Simulation summary

1. Ta3As5 (tantalum arsenide) [P4/mmm]: PET-OMAD-S (machine-learned potential) V/N 17 A^3/atom
2. Zn3Sb2 (zinc antimonide) [Pn-3m]: r2SCAN meta-GGA V/N 25 A^3/atom
3. K3Ca2SbO6 [Fddd], -3.6% uniaxial strain along [010]: MACE-MPA-0+D3(BJ) (machine-learned potential) V/N 15 A^3/atom
4. intermetallic Mo2Co [Fm-3m], at 4.5 GPa: AM05 V/N 15 A^3/atom
5. GaAlNAs [P3m1], -2% biaxial strain in the (0001) plane: PET-OMAD-S (machine-learned potential) V/N 16 A^3/atom
6. In2GaAlO4 [P-3m1]: GGA-PBEsol V/N 12 A^3/atom
7. cubic BaTiO3 [Pm-3m], -1.2% uniaxial strain along [111]: GGA-PBEsol V/N 12 A^3/atom [measured: unstrained BaTiO3 (Pm-3m): volume = 12.86 Å³/atom (diffraction)]
8. ordered In0.75Ga0.25N [P3m1]: r2SCAN meta-GGA V/N 15 A^3/atom
9. Cd2AsBr [P3m1]: PET-OMAD-S+D3(BJ) (machine-learned potential) V/N 29 A^3/atom
10. Sn3Si3C4Ge2 [P3m1]: rev-vdW-DF2 V/N 17 A^3/atom
11. ZrTi2VSi4 (zirconium titanium vanadium silicide) [Pmmm]: PET-OMAD-S (machine-learned potential) V/N 15 A^3/atom
12. LiInCl4 (lithium indium chloride) [R-3m]: GGA-PBE V/N 24 A^3/atom
13. intermetallic LiPbAlBi2 [Pmmm]: PET-OMAD-S (machine-learned potential) (remark: doubtful: it relaxed to a cell whose proportions differ from the given one's by over 8%) V/N 32 A^3/atom
14. ordered Cd0.5Hg0.5S [P-4m2]: Stillinger-Weber (force field) V/N 25 A^3/atom
15. Ge2BiSb3Te8 [Pm], -2.4% biaxial strain in the (001) plane: rev-vdW-DF2 V/N 31 A^3/atom
16. ZrCS [C2/m], -1% biaxial strain in the (001) plane: PET-OMat-S (machine-learned potential) V/N 15 A^3/atom